compound, symmetry, case, method, remark, result, observed
Al2CoIr2MnTi2, P-4m2, -, PBEsol, -, volume 13.1 Å³ per atom, -
Al4Cu2NiRh, Immm, -, SevenNet-l3i5 (machine-learned potential), -, energy of formation -0.58 eV per atom, -
L10 FePt, P4/mmm, -, MACE-MPA-0 (machine-learned potential), without LO-TO splitting, top optical phonon 198 cm⁻¹, -
Ga5AlAs2Sb4, C2, on the lattice of Ga5AlP2Sb4, HSE06, -, computed smallest direct gap 1.244 eV, -
ordered Sn0.3Ge0.4Si0.3, Imm2, +1.5% (001) biaxial strain, HSE06, -, volume 25.8 Å³ per atom, -
BaCa3Rh6Cu2, R3m, -2.4% uniaxial strain along [0001], optB88-vdW, -, density of states within about 0.4 eV of the Fermi level 0.928 states/eV per atom, -
Eu3SnTe5Zn, R3m, pressure: 2 GPa, PBEsol, -, volume 29.2 Å³ per atom, -
Mg4Pt2GaPb, P-6m2, -, mBEEF, -, density of states within about 0.2 eV of the Fermi level 0.199 states/eV per atom, -
C14H24Si2, C2/m, -, r²SCAN, doubtful, hole mass (harmonic mean over directions) 3.004 m_e, -
AgF12Sb2, P-1, -, HSE06+D3(BJ), -, energy of formation -2.03 eV per atom, -
Mn4TaTi, F-43m, -, PBEsol, -, energy of formation -0.29 eV per atom, -
ordered Cd0.5Hg0.5Se, Imma, -, HSE06, doubtful: it includes the strain energy of another functional's geometry, energy of formation -0.36 eV per atom, -
Ge3SiTi2V6, C2, -, MACE-MPA-0 (machine-learned potential), without LO-TO splitting, top optical phonon 344 cm⁻¹, -
MoN2Ru3, P3m1, -, r²SCAN+rVV10, -, energy of formation 0.30 eV per atom, -
SSeTa, R3m, "15% unlike-species pairs, R3m ordering", rev-vdW-DF2, -, energy of formation -0.99 eV per atom, -
Fe2GaPd8, C2/m, -, BEEF-vdW, -, net moment 0.71 μB per atom, -
Hf2S2Se4V, P-3m1, -0.8% strain applied along the [0001] axis, rVV10, -, "density of states within about 0.2 eV of the Fermi level 0.267 states/eV per atom; spin polarisation near the Fermi level 76.52 %; largest spin moment on one atom 1.269 μB; energy relative to the unstrained cell 0.205 meV/atom; uniaxial stress, positive in tension -0.325 GPa", -
InSe, I4/mmm, -1% (110) biaxial strain, HSE06, doubtful, computed band gap 0.20 eV, "unstrained InSe (γ): band gap = 1.25 eV (direct, bulk)"
Cr3Rh7, C2/m, -, SevenNet-0 (machine-learned potential), not the ground state, bulk modulus 244 GPa, -
Bi12TiO20, I23, -, MS1, doubtful: it includes the strain energy of another functional's geometry, energy of formation -1.34 eV per atom, -
AuCaGaZn2, I4mm, -, r²SCAN, -, bulk modulus 73 GPa, -
CuGaO6Si2, R3, "+2% (0001) biaxial strain, out-of-plane dimension fixed", rSCAN, -, mean electron mass 0.35 electron masses, -
BeHg3S2Te2, R3m, cell parameters taken from BeCd3S2Te2, PBEsol, -, elastic constant C44 10.55 GPa; Poisson's ratio (Hill average) 0.379; longitudinal speed of sound in a polycrystal 3.210 km/s; transverse speed of sound in a polycrystal 1.415 km/s; elastic Debye temperature 160.2 K, -
Ba6MgO2Pb, Fm-3m, +1% (001) biaxial strain, HSE06, -, "density of states within about 0.2 eV of the Fermi level 0.820 states/eV per atom; energy relative to the unstrained cell 0.677 meV/atom; mean in-plane stress, positive in tension 0.354 GPa", -
CaFeGeO6Sr, I-4m2, -, r²SCAN, -, density of states within about 0.4 eV of the Fermi level 0.069 states/eV per atom; spin polarisation near the Fermi level 70.80 %; largest spin moment on one atom 3.353 μB, -
Ta7Zr, P4/mmm, -, EAM (force field), -, volume 18.5 Å³ per atom, -
Pd3Ag2, P4/mmm, "+2% biaxial strain in the (001) plane, other dimensions held", HSEsol, -, "density of states within about 0.2 eV of the Fermi level 0.468 states/eV per atom; energy relative to the unstrained cell 11.95 meV/atom; mean in-plane stress, positive in tension 5.830 GPa", -
GeNi7, Fm-3m, -, HSE06, -, net moment 0.66 μB per atom, -
Ga4Bi3Sb, I4mm, on the lattice of In4Bi3Sb, HSE06, doubtful, density of states within about 0.2 eV of the Fermi level 0.332 states/eV per atom, -
IrRu3Ge4, R3, -, PET-OMat-S (machine-learned potential), -, volume 14.8 Å³ per atom, -
InSnO3, P-31m, -, mTASK, -, onset of strong absorption (10 per μm) 3.769 eV; reflectance at 589 nm 10.17 %; refractive index at 589 nm 1.936; extinction coefficient at 589 nm 0.000; refractive index at 193 nm 1.786; extinction coefficient at 193 nm 0.626, -
B2 AgSc, Pm-3m, +1% (001) biaxial strain, PET-OMat-S (machine-learned potential), -, volume 20.4 Å³ per atom, unstrained AgSc (Pm-3m): volume = 19.86 Å³/atom (diffraction)